[LDA] hexagonal SnNi2 (P63/mmc, hexagonal): calculated band-gap energy = 0.00 eV
[LDA] trigonal AlGaIn6N8 (P3m1, trigonal), (0001)-plane biaxial strain: +1.5%: V/N = 14.1 A^3/atom
[HSE06+D4] monoclinic AlGaIn2O6 (Cm, monoclinic), (001)-plane biaxial strain: +3%: calculated band-gap energy = 2.73 eV
[vdW-DF-cx] tetragonal Zr2SnBaO6 (P4/mmm, tetragonal) (remark: doubtful: it includes the strain energy of another functional's geometry): ΔE_f = -3.08 eV per atom
[GGA-PBE] tetragonal AlTiSm2O6 (P4/mmm, tetragonal): net spin moment = 1.10 μ_B/atom
[GGA-PBE] orthorhombic MoWO6 (Pmm2, orthorhombic), (001)-plane biaxial strain: +1.2%: V/N = 14.6 A^3/atom
[rVV10] CoSBr (Pmmn): ρ_calc = 4.711 g cm⁻³, mean nearest-neighbour (NN) spacing = 2.322 Å, lattice parameter a = 3.442 Å, lattice constant b = 4.471 Å, unit-cell parameter c = 7.829 Å, average distance from the Co site to its 6 nearest neighbors = 2.334 Å
[rev-vdW-DF2] Ba2ZrTiO6 (P4/mmm), at 8 GPa: calculated band-gap energy = 1.85 eV; vs observed: Ba2ZrTiO6 (alloy, Pm-3m) at ambient pressure: band gap 3.3 eV (diffuse reflectance)
[GGA-PBE] hexagonal Al2Ni3Lu (P6/mmm, hexagonal): calculated k-mesh bandgap (can be wider than the actual bandgap, values under 0.1 eV given as 0) = 0.00 eV
[vdW-DF] monoclinic NiWO4 (nickel tungstate) (P2/c, monoclinic), antiferromagnetic order between adjacent (001) planes: V/N = 11.3 A^3/atom; vs observed: NiWO4 (P2/c): volume 10.65 Å³/atom (diffraction)
[GGA-PBE] monoclinic Co4Cr7VAs12 (Pm, monoclinic): ΔE_f = -0.23 eV per atom
[PET-OMAD-S (machine-learned potential)] orthorhombic HgCd2STe2 (Imm2, orthorhombic), ε_[001] = +0.8%, uniaxial: V/N = 31.0 A^3/atom
[GGA-PBE] trigonal SnZnSSe (P3m1, trigonal) (remark: doubtful: it relaxed to a cell whose proportions differ from the given one's by over 8%): electron effective mass = 0.18 m_0
[GGA-PBEsol] tetragonal Ga2PtRh (P4/mmm, tetragonal): density of electronic states g(E) within roughly 0.2 eV on either side of the Fermi level = 0.441 states/eV per atom, mean Fermi velocity ⟨v_F⟩ = 5.561 10⁵ m/s, ħω_p (directional average) = 5.872 eV, bare in-plane plasma frequency ω_p,ab = 6.572 eV, unscreened plasma frequency along c = 4.133 eV, (ρλ)_avg over directions = 9.847 10⁻¹⁶ Ω m²
[GGA-PBE] monoclinic Sn2InCu3Ag2 (Pm, monoclinic), ε_[010] = +1%, uniaxial: calculated band-gap energy = 0.00 eV
[GGA-PBEsol] InTe, sheet (remark: without LO-TO splitting): top zone-centre optical mode = 206 1/cm